Crystal & Symmetry & System & Method & Remark & Result & measured \\
\hline
Ga$_{4}$In$_{2}$P$_{3}$Sb$_{3}$ & Pmm2 & substitutional tin on the indium site, 1/4 substitution & PBE+D3 & doubtful: it includes the strain energy of another functional's geometry & substitutional energy 0.66 eV & - \\
rammelsbergite (As$_{2}$Ni) & Pnnm & (100) surface, 11.7 Å thick & DFT-LDA & - & electronic density of states near the Fermi level (within about 0.2 eV) 0.312 states/eV per atom & - \\
CaSb$_{2}$Zn$_{2}$ & P$\bar{3}$m1 & substitutional copper on the zinc site, 1/12 substitution & DFT (PBE) & - & electronic density of states near the Fermi level (within about 0.4 eV) 0.122 states/eV per atom & - \\
TaNbN2 & P-6 & W substituting for Ta (3-fold site), 16.7% W & AM05 & - & electronic density of states near the Fermi level (within about 0.4 eV) 0.198 states/eV per atom & - \\
(110)-oriented NTa$_{2}$ surface & I4$_{1}$/amd & 7.7 Å thick & MACE-MPA-0 (machine-learned potential) & - & specific surface energy 2.27 J m-2 & - \\
GeNiPtSi & P2$_{1}$/m & - & DFT (PBEsol) & - & lowest Γ-point phonon frequency excluding acoustic modes (imaginary reported as negative) 89.40 cm-1 & - \\
YCl & R-3m & sheet, 2 layers & DFT-LDA & - & electronic density of states near the Fermi level (within about 0.2 eV) 1.566 states/eV per atom & - \\
Al$_{4}$C$_{4}$TiV$_{7}$ & Pm & substitutional niobium on the vanadium site (site 7 of 7), 14.3% Nb-doped & SCAN & - & electronic density of states near the Fermi level (within about 0.4 eV) 0.499 states/eV per atom & - \\
(11$\bar{2}$0)-oriented ordered In$_{0.8}$Al$_{0.2}$Sb surface & R3m & 9.1 Å thick & vdW-DF2 & - & CBM depth below vacuum 3.87 eV & - \\
Al$_{2}$Ga$_{3}$In$_{3}$N$_{8}$ & Cm & neutral missing gallium atom (site 2 of 3), supercell of 32 atoms & HSE06 hybrid DFT & - & computed E$_{LUMO}$ − E$_{HOMO}$ 1.044 eV; net spin magnetization integrated over the cell 3 μ_B; largest local magnetic moment (spin contribution) 0.589 μ_B & - \\
ordered Cd$_{0.8}$Hg$_{0.2}$Te & I$\bar{4}$ & - & PET-MAD-S 1.6 (machine-learned potential) & - & volume per atom 35.3 Å³ per atom & - \\
WMoSi4 & C2/m & Fe substituting for Mo, 16.7% Fe & DFT (PBEsol) & - & electronic density of states near the Fermi level (within about 0.4 eV) 0.153 states/eV per atom; spin polarization P close to the Fermi level 3.12 %; net spin magnetization integrated over the cell 1.469 μ_B; largest local magnetic moment (spin contribution) 1.262 μ_B & - \\
NaLiCl2 & P4/mmm & (110) surface, 10.7 Å film & r2SCAN meta-GGA & - & computed E$_{g}$ 6.23 eV & - \\
In2ScAlAs4 & P3m1 & (11-20) surface, 6.3 Å film & DFT (PBEsol) & - & mean nearest-neighbour distance 2.541 angstrom; film thickness (nucleus to nucleus) 4.798 angstrom; shortest nearest-neighbor distance 2.409 angstrom & - \\
Ca$_{5}$Nb$_{2}$O$_{8}$Sr & I4/mmm & - & r2SCAN meta-GGA & doubtful & electronic density of states near the Fermi level (within about 0.4 eV) 0.422 states/eV per atom & - \\
Ge3Si & P3m1 & - & DFT (PBEsol) & - & lattice parameter a 3.958 angstrom; c 19.60 angstrom & - \\
(100)-oriented BCo surface & Pnma & 10.2 Å thick & DFT-LDA & doubtful: it includes the strain energy of another functional's geometry & specific surface energy 3.99 J m-2 & - \\
GeSi3 & P3m1 & Mg substituting for Si (site 5 of 9), 1 in 27 & DFT (PBE) & - & substitutional energy 1.93 eV & - \\
(100)-oriented orthorhombic InLaO$_{3}$ surface & Pnma & 5.9 Å thick & DFT (PBEsol) & - & mean nearest-neighbour distance 2.135 angstrom; film thickness (nucleus to nucleus) 4.785 angstrom; shortest nearest-neighbor distance 2.061 angstrom & - \\
cubic SrTiO3 & Pm-3m & Pb substituting for Sr, 1 in 7 & AM05 & - & computed widest DOS gap near the Fermi level E$_{F}$ 1.850 eV; computed E$_{LUMO}$ − E$_{HOMO}$ 1.850 eV & undoped SrTiO3 (perovskite, Pm-3m): band gap 3.25 eV (indirect) \\
(11$\bar{2}$0)-oriented InN$_{2}$Y surface & R$\bar{3}$m & 3.4 Å thick & DFT (PBE) & - & computed minimum direct band gap 0.905 eV & - \\
rhombohedral In$_3$GaAlSb$_5$(11$\bar{2}$0) surface & R3m, no. 160 & 9.0 Å thick layer & HSE06 hybrid DFT & - & computed E$_{g}$ 1.30 eV & - \\
WSeTe & - & sheet & PW91 & - & computed widest DOS gap near the Fermi level E$_{F}$ 1.476 eV; computed E$_{LUMO}$ − E$_{HOMO}$ 1.476 eV & - \\
altaite (PbTe) & - & - & WC & - & volume per atom 33.4 Å³ per atom & volume 33.61 Å³/atom (298 K, diffraction) \\
(100)-oriented ordered Ga$_{0.2}$Al$_{0.8}$P surface & I$\bar{4}$ & 4.4 Å thick & r2SCAN meta-GGA & doubtful: it includes the strain energy of another functional's geometry & specific surface energy 1.28 J m-2 & - \\
Mg10CdPb & P-62m & (10-10) surface, 14.3 Å film & DFT-LDA & doubtful & electronic density of states near the Fermi level (within about 0.2 eV) 0.394 states/eV per atom & - \\
S$_{2}$Se$_{2}$TaW & Pm & - & PET-OMat-S (machine-learned potential) & doubtful: it includes the strain energy of another functional's geometry & enthalpy of formation -0.79 eV atom⁻¹ & - \\
MoNb$_{3}$S$_{4}$Se$_{4}$ & Pm & neutral missing selenium atom (site 1 of 4), 24-atom cell, chemical potentials of the pure elements & DFT-LDA & doubtful: it includes the strain energy of another functional's geometry & defect formation energy 2.83 eV & - \\
ordered Ba$_{0.75}$Sr$_{0.25}$S & Pm$\bar{3}$m & substitutional rubidium on the strontium site, 1/4 substitution & revPBE & doubtful & substitutional energy 2.98 eV & - \\
ordered TiSi$_{0.5}$Ge$_{0.5}$ & Pmmm & neutral missing germanium atom, 32-atom cell, chemical potentials of the pure elements & DFT (PBE) & doubtful: it includes the strain energy of another functional's geometry & defect formation energy 1.72 eV & - \\
AlAs$_{2}$In$_{2}$Sb & P3m1 & - & r2SCAN meta-GGA & - & enthalpy of formation -0.35 eV atom⁻¹ & - \\
4H-CSi & P6$_{3}$mc & substitutional antimony on the silicon site (site 2 of 2), +1.2% biaxial strain in the (0001) plane, 1/16 doping & MACE-MPA-0 (machine-learned potential) & - & substitutional energy 3.65 eV & - \\